We ran r2SCAN+D3(BJ) on 4H-GaSe (+2.4% shear strain between [11-20] and [0001]) and found that its hole conductivity effective mass (directional harmonic mean) is 0.308 m₀, its E(ε) − E(0) is 0.441 meV/atom and its shear stress is 0.213 GPa. When GaSe (P63mc) is measured, the hole mass is 1.33 m_e (film, 2 layers, in the basal plane, room-temperature ARPES).
When orthorhombic Cs3TaSe3Te (Cmc2_1) is calculated with PET-OMat-S (machine-learned potential), the formation energy from the elements is -1.10 eV per atom.
When orthorhombic B4PAsSb2 (Pmm2) is calculated with TM, the calculated band gap Eg is 0.21 eV.
When orthorhombic PbSnSe2 (Amm2) is calculated with r2SCAN+rVV10, the electron effective mass is 0.22 m₀.
When orthorhombic MnCu2Pt2Pd4 (Imm2) is calculated with PET-OMat-S (machine-learned potential), the formation energy from the elements is -0.18 eV per atom.
When cubic BaSrZrMnO6 (F-43m) (spins parallel) is calculated with DFT-PBEsol, the net spin moment is 0.30 μ_B/atom.
We ran MS1 on tetragonal Nb3Si2 (P4/mbm) (-0.8% biaxial strain in the (100) plane) and found that its density of states within about 0.2 eV of the Fermi energy is 0.637 states/eV per atom.
We ran DFT (r2SCAN) on Cd4SSe2Te (Amm2) (at 2 GPa) and found that its atomic volume is 28.4 Å³ per atom.
When rhombohedral HgZn4S2Te3 (R3m) (+0.5% biaxial strain in the (0001) plane) is calculated with hybrid DFT (HSE06), the calculated Eg^dir is 0.321 eV.
When orthorhombic Nb3W2Mo3 (Immm) is calculated with DFT-PBEsol, the Debye temperature (elastic) is 401.4 K.
We ran DFT-PBEsol on LuIn2 (P6/mmm) and found that its ρ is 9.546 g/cm3, its average nearest-neighbor distance ⟨dNN⟩ is 3.004 Å, its a-axis length is 4.945 Å, its c is 3.323 Å and its mean bond length between the Lu site and its 14 nearest neighbours is 3.306 Å.
When monoclinic CsTaAs2O8 (C2/m) (+1% biaxial strain in the (010) plane) is calculated with HSE06+BSE, the ground-state direct-exciton binding energy is 1.216 eV, the EX (lowest bright state) is 3.990 eV and the n_BSE(589 nm) is 1.830.
We ran DFT (r2SCAN) on triclinic Cs4SrCaMg2Bi4 (P1) and found that its ρ is 4.935 g/cm3, its average nearest-neighbor distance ⟨dNN⟩ is 3.373 Å, its a-axis length is 10.50 Å, its unit-cell edge length b is 10.51 Å and its c is 10.73 Å.
We ran PET-OMAD-S (machine-learned potential) on orthorhombic Bi (Pnma) (at 6 GPa) and found that its atomic volume is 27.5 Å³ per atom. In experiments on Bi (R-3m) at ambient pressure, the volume is 35.38 Å³/atom (diffraction).
We ran hybrid DFT (HSE06) on PtCu3Al4 (Im-3m) and found that its calculated band gap Eg is 0.00 eV.
We ran DFT-PBEsol on NaB6C (Amm2) and found that its calculated Eg^dir is 1.540 eV.
We ran mBEEF on cubic NbSTe (F-43m) (on the lattice of PtSTe) and found that its density of states within about 0.4 eV of the Fermi energy is 0.624 states/eV per atom.
When triclinic CH7F5N6O2S (P-1) is calculated with CHGNet 0.3.0+D3(BJ) (machine-learned potential) (remark: doubtful: it relaxed to a cell whose proportions differ from the given one's by over 8%), the lowest zone-centre optic mode frequency (negative when imaginary) is 36.22 cm-1.
We ran DFT (r2SCAN) on Ti3HfCN3 (P4/mmm) (+4.5% uniaxial strain along [110]) and found that its a-axis length is 4.412 Å, its c is 4.334 Å, its ρ is 7.414 g/cm3, its average nearest-neighbor distance ⟨dNN⟩ is 2.167 Å, its shortest bond length from Hf to its first coordination sphere is 2.167 Å and its d_max from Hf to its first coordination shell is 2.206 Å.
When rhombohedral Li2SiSeO6 (R3) is calculated with DFT-PBEsol, the elastic tensor component C13 is 13.86 GPa, the elastic tensor component C33 is 124.5 GPa, the elastic tensor component C44 is 19.52 GPa and the isotropic Poisson ratio (VRH) is 0.273.
When tetragonal Sr2Cr3As2O2 (I4/mmm) (spins ferromagnetic) is calculated with DFT-PBEsol (remark: doubtful: differences from other cells or methods may come from unequal k-meshes, smearings or other settings), the max. atomic spin moment ms is 2.574 Bohr magnetons. Experimentally, Sr2Cr3As2O2 (I4/mmm) has an ordered moment of 2.19 μB (for Cr, 4 K, neutron powder diffraction).
When monoclinic CdZnPbO4 (P2/m) is calculated with DFT (r2SCAN), the mean bond length between the Pb site and its 6 nearest neighbours is 2.178 Å.
When tetragonal SmAgAuGa2 (P4/nmm) is calculated with DFT-PBEsol, the ρ is 9.792 g/cm3, the average nearest-neighbor distance ⟨dNN⟩ is 2.700 Å, the a-axis length is 4.361 Å, the c is 10.61 Å and the mean bond length between the Sm site and its 16 nearest neighbours is 3.380 Å.
We ran WC on C15 ZrCr2 and found that its density of states within about 0.2 eV of the Fermi energy is 0.671 states/eV per atom.